rVV10 run on cinnabar-type HgSe (space group P3221), +3% biaxial strain in the (11-20) plane, other dimensions held (remark: without LO-TO splitting) finished: highest zone-center phonon = 202 cm⁻¹; vs measured: unstrained HgSe (F-43m): highest zone-centre phonon 133 cm⁻¹ (90 K, Raman scattering)
SevenNet-0 (machine-learned potential) run on K₂Ca₂SbBi (space group P4mm) finished: formation energy = -0.72 eV per atom